Compound	Space group	Theory	Remark	Result	expt.
Tl2CeF6	Immm, no. 71	DFT (r2SCAN)	-	m<sub>e</sub>* (DOS) 24 m_e; effective density of states in the conduction band at 300 K 3e+21 cm^-3; energy difference between the first and second conduction bands 0.09 eV; hole effective mass m<sub>h</sub>* 2.9 m_e; valence-band density-of-states effective mass 5.4 m_e; effective density of states for holes at T = 300 K 3.2e+20 cm^-3	-
trigonal CsPbGaF<sub>6</sub>	P312	DFT (r2SCAN)	-	basal-plane hole effective mass 4.5 m_e	-
orthorhombic Ti<sub>5</sub>Pd<sub>4</sub>Cu	Pmmm	DFT (r2SCAN)	-	ρλ along the worst axis 22.6 ×10⁻¹⁶ Ω m²	-
monoclinic C<sub>4</sub>H<sub>3</sub>ClO<sub>4</sub>	P2<sub>1</sub>/c	r2SCAN+rVV10	-	atomic volume 11.8 Å³/atom	volume = 12.55 Å³/atom (180 K, diffraction)
orthorhombic Sr<sub>2</sub>Pd<sub>5</sub>Ge<sub>3</sub>	Ibam	DFT (r2SCAN)	-	ρλ along the worst axis 34.6 ×10⁻¹⁶ Ω m²	-
orthorhombic InGa<sub>5</sub>	Cmmm	DFT (r2SCAN)	-	imaginary dielectric function ε<sub>2</sub> (interband only) at 0.5 eV 103; imaginary dielectric function ε<sub>2</sub> (interband only) at 0.75 eV 67; imaginary dielectric function ε<sub>2</sub> (interband only) at 1 eV 56; imaginary dielectric function ε<sub>2</sub> (interband only) at 1.25 eV 54; imaginary dielectric function ε<sub>2</sub> (interband only) at 1.5 eV 40; imaginary dielectric function ε<sub>2</sub> (interband only) at 2 eV 19	-
tetragonal YAgAu	P4/nmm	DFT (r2SCAN)	-	electronic density of states at the Fermi level N(E<sub>F</sub>) 0.33 per eV per atom	-
orthorhombic ordered Mg<sub>0.5</sub>Cd<sub>0.5</sub>	Pmma	DFT (r2SCAN)	-	calculated band gap 0.00 eV	-
cubic FeRh<sub>2</sub>Zn	Fm-3m	DFT (r2SCAN)	-	closest Fe–Rh contact distance 2.58 Å; closest Rh–Zn contact distance 2.58 Å	-
Pd2Si	P4/nmm	DFT (r2SCAN)	-	imaginary dielectric function ε<sub>2</sub> (interband only) at 0.5 eV 34; imaginary dielectric function ε<sub>2</sub> (interband only) at 0.75 eV 37; imaginary dielectric function ε<sub>2</sub> (interband only) at 1 eV 29; imaginary dielectric function ε<sub>2</sub> (interband only) at 1.25 eV 29; imaginary dielectric function ε<sub>2</sub> (interband only) at 1.5 eV 31; imaginary dielectric function ε<sub>2</sub> (interband only) at 2 eV 25	-
BaPtInSn2	Imm2	DFT (r2SCAN)	metallic, and in good metals electrons carry most of the heat	electronic contribution to the thermal conductivity at 300 K (Wiedemann–Franz law) 22 W m⁻¹ K⁻¹; B/G 2.48; longitudinal wave velocity 3.44 km/s; speed of sound (transverse waves) 1.76 km/s; average sound velocity 1.98 km/s; characteristic Debye temperature Θ 196 K; minimum lattice thermal conductivity κ<sub>min</sub> 0.43 W m⁻¹ K⁻¹	-
monoclinic CaEu<sub>2</sub>B<sub>10</sub>O<sub>19</sub>	C2	DFT (r2SCAN)	-	calculated band gap 0.28 eV	-
tetragonal KScS<sub>4</sub>	P4/nbm	r2SCAN shifted to the HSE06 gap	-	calculated absorption onset relative to the band gap 1.26 eV; energy at which direct absorption first reaches 10 per micrometre 2.97 eV; optical absorption coefficient for vertical transitions at a wavelength of 589 nm 0.00 per μm; maximum theoretical PV efficiency for a 0.5-micrometer-thick absorber (direct absorption only) 3.4 %	-
V2Cr4Ge3C3	C2/c	DFT (r2SCAN)	-	V 3d contribution to N(E<sub>F</sub>) in states per eV per V atom 1.44; Cr 3d contribution to N(E<sub>F</sub>) in states per eV per Cr atom 1.27; Ge 4s contribution to N(E<sub>F</sub>) in states per eV per Ge atom 0.024; Ge 4p contribution to N(E<sub>F</sub>) in states per eV per Ge atom 0.16; C 2p contribution to N(E<sub>F</sub>) in states per eV per C atom 0.075	-
ScNi5P	P4/mmm	DFT (r2SCAN)	-	reflectivity at 450 nm 52 %; reflectivity at 550 nm 58 %; reflectivity at 633 nm 65 %; reflectivity at 650 nm 64 %	-
NbNiRh2	P4/mmm	DFT (r2SCAN)	-	mean Bader charge on niobium atoms 1.45 e; mean Bader charge on nickel atoms -0.15 e; mean Bader charge on rhodium atoms -0.65 e	-